Computed values

We ran r2SCAN+rVV10 on trigonal ordered ZrS0.2Se0.8Te [P3m1, no. 156] and found that its density of states within about 0.4 eV of the Fermi level is 0.256 states/eV per atom.
When tetragonal YRu4Pb6 [I-42m, no. 121] is calculated with revTPSS, the density of states within about 0.4 eV of the Fermi level is 0.703 states/eV per atom.
We ran DFT (r2SCAN) on trigonal Ti2MnF9 [P-3m1, no. 164] and found that its density of states within about 0.4 eV of the Fermi level is 0.287 states/eV per atom, its spin polarisation near the Fermi level is 92.35 % and its largest spin moment on one atom is 4.390 μB.
When tetragonal Co2B (dicobalt boride) [I4/mcm, no. 140] (ferromagnetic) is calculated with DFT-PBEsol, the density of states within about 0.4 eV of the Fermi level is 1.073 states/eV per atom, the spin polarisation near the Fermi level is -47.35 % and the largest spin moment on one atom is 0.916 μB. Experiment gives Co2B (tetragonal CuAl2-type, I4/mcm) an ordered moment of 0.8 μB (for Co).
We ran BEEF-vdW on orthorhombic Pd6AuCu2Sn3 [Pmmm, no. 47] ((010) biaxial strain, ε∥ = -2.25%, ε⊥ = 0) and found that its density of states within about 0.4 eV of the Fermi level is 0.457 states/eV per atom, its energy relative to the unstrained cell is 15.21 meV/atom and its mean in-plane stress, positive in tension is -6.757 GPa.
We ran hybrid DFT (HSE06) on orthorhombic Mo2WPt6Cu3 [Cmmm, no. 65] (biaxially strained by -1% in the (001) plane) and found that its density of states within about 0.4 eV of the Fermi level is 0.414 states/eV per atom.
We ran HSEsol on orthorhombic PuIn2 [Cmmm, no. 65] (biaxially strained by +2.25% in the (100) plane) (remark: not the ground state) and found that its density of states within about 0.4 eV of the Fermi level is 0.438 states/eV per atom.
When monoclinic MnBPb [P2_1/m, no. 11] (up-up-down-down magnetic structure) is calculated with HSE12s, the density of states within about 0.4 eV of the Fermi level is 0.382 states/eV per atom and the largest spin moment on one atom is 3.651 μB.
We ran r2SCAN+rVV10 on rhombohedral Ag9Al5In [R3, no. 146] (remark: doubtful) and found that its density of states within about 0.4 eV of the Fermi level is 0.253 states/eV per atom.
We ran TPSS on trigonal TaSiC2 [P3m1, no. 156] and found that its density of states within about 0.4 eV of the Fermi level is 0.321 states/eV per atom.
We ran MS-PBEl on monoclinic Mg2Ta3O8 [C2/m, no. 12] and found that its density of states within about 0.4 eV of the Fermi level is 0.241 states/eV per atom.
We ran DFT-PBEsol on monoclinic FeCu2 [P2_1/m, no. 11] (remark: not the ground state) and found that its density of states within about 0.4 eV of the Fermi level is 1.081 states/eV per atom and its largest spin moment on one atom is 2.454 μB.
We ran AM05 on Fe3Co3PdNi5 [Pmm2] and found that its density of states within about 0.4 eV of the Fermi level is 0.871 states/eV per atom, its spin polarisation near the Fermi level is -50.68 % and its largest spin moment on one atom is 2.769 μB.
We ran r2SCAN+rVV10 on tetragonal Li3MgV2Pd18 [I4mm, no. 107] and found that its density of states within about 0.4 eV of the Fermi level is 0.904 states/eV per atom, its spin polarisation near the Fermi level is 20.85 % and its largest spin moment on one atom is 1.695 μB.
We ran DFT-PBEsol on tetragonal Pb3Sc2Cr2As2O5 [I4/mmm, no. 139] (remark: doubtful) and found that its density of states within about 0.4 eV of the Fermi level is 0.290 states/eV per atom and its largest spin moment on one atom is 2.516 μB.
We ran DFT (r2SCAN) on monoclinic Pd6Au5Ag [P2/m, no. 10] (remark: doubtful: the average over energy may be far from the value at the Fermi level itself, and can even change the other way) and found that its density of states within about 0.4 eV of the Fermi level is 0.742 states/eV per atom.
When trigonal ZrTa3Si2C6 [P3m1, no. 156] is calculated with hybrid DFT (HSE06), the density of states within about 0.4 eV of the Fermi level is 0.191 states/eV per atom.
When tetragonal FeSi5 [I4/mcm, no. 140] ((001) biaxial strain, ε∥ = -3%, ε⊥ = 0) is calculated with r2SCAN+rVV10, the density of states within about 0.4 eV of the Fermi level is 0.428 states/eV per atom, the energy relative to the unstrained cell is 28.38 meV/atom and the mean in-plane stress, positive in tension is -12.79 GPa.
We ran SOGGA on orthorhombic MnFe14Si [Cmmm, no. 65] (ε_[100] = +2.25%, uniaxial) and found that its density of states within about 0.4 eV of the Fermi level is 1.016 states/eV per atom, its spin polarisation near the Fermi level is 26.79 % and its largest spin moment on one atom is 2.278 μB.
When TaNb2Mo13 [P4/mmm] is calculated with DFT (r2SCAN) (remark: doubtful), the density of states within about 0.4 eV of the Fermi level is 0.449 states/eV per atom.
We ran vdW-DF-cx on tetragonal TiNbCu4Al2 [P4/mmm, no. 123] (biaxially strained by +2% in the (001) plane) and found that its density of states within about 0.4 eV of the Fermi level is 0.621 states/eV per atom, its spin polarisation near the Fermi level is 1.83 % and its largest spin moment on one atom is 0.594 μB.
We ran DFT-PBEsol on tetragonal Ni4Au3 [I4/mmm, no. 139] (without spin polarization) and found that its density of states within about 0.4 eV of the Fermi level is 1.617 states/eV per atom and its energy relative to the ferromagnetic start is 24.19 meV per Ni atom.
We ran LAK on TiWPd2Si2 [P21/m] and found that its density of states within about 0.4 eV of the Fermi level is 0.511 states/eV per atom.
We ran DFT-PBEsol on triclinic HfZr2CrC4 [P-1, no. 2] (ordered, space group C2/m) and found that its density of states within about 0.4 eV of the Fermi level is 0.382 states/eV per atom, its spin polarisation near the Fermi level is 42.94 % and its largest spin moment on one atom is 1.477 μB.
We ran DFT (r2SCAN) on monoclinic ZrTi6C2N5 [Cm, no. 8] (ε_[010] = -1%, uniaxial) and found that its density of states within about 0.4 eV of the Fermi level is 0.333 states/eV per atom, its energy relative to the unstrained cell is 1.681 meV/atom and its uniaxial stress, positive in tension is -5.545 GPa.
We ran optB86b-vdW on tetragonal LiZrNiIn [P4/nmm, no. 129] and found that its density of states within about 0.4 eV of the Fermi level is 0.578 states/eV per atom.
We ran MVS on hexagonal Nb2NiAl3 [P6_3/mmc, no. 194] (biaxially strained by -1.2% in the (10-10) plane) and found that its density of states within about 0.4 eV of the Fermi level is 0.460 states/eV per atom.
We ran DFT (r2SCAN) on triclinic TaMoCo5Pt [P1, no. 1] and found that its density of states within about 0.4 eV of the Fermi level is 0.630 states/eV per atom, its spin polarisation near the Fermi level is -11.61 % and its largest spin moment on one atom is 1.170 μB.
We ran rev-vdW-DF2 on monoclinic Mo3ReSe4Te4 [Pm, no. 6] (ε_[010] = -0.5%, uniaxial) and found that its density of states within about 0.4 eV of the Fermi level is 0.259 states/eV per atom, its energy relative to the unstrained cell is 0.197 meV/atom and its uniaxial stress, positive in tension is -0.652 GPa.
When Ga5AlN2As4 [Cm] (+3% uniaxial strain along [001]) is calculated with DFT (r2SCAN), the density of states within about 0.4 eV of the Fermi level is 0.026 states/eV per atom, the energy relative to the unstrained cell is 7.306 meV/atom and the uniaxial stress, positive in tension is 4.133 GPa.
When FeNi12Ag3 [P4/mmm] is calculated with hybrid DFT (HSE06) (remark: doubtful: the cells may be in different spin or electronic states, so their differences needn't come from the stated change), the density of states within about 0.4 eV of the Fermi level is 0.401 states/eV per atom, the spin polarisation near the Fermi level is -47.15 % and the largest spin moment on one atom is 3.445 μB.
We ran r2SCAN+SOC on tetragonal Sc3HfAg4 [I4/mmm, no. 139] (ordered I4/mmm structure with 50% unlike-atom pairs) and found that its density of states within about 0.4 eV of the Fermi level is 0.953 states/eV per atom.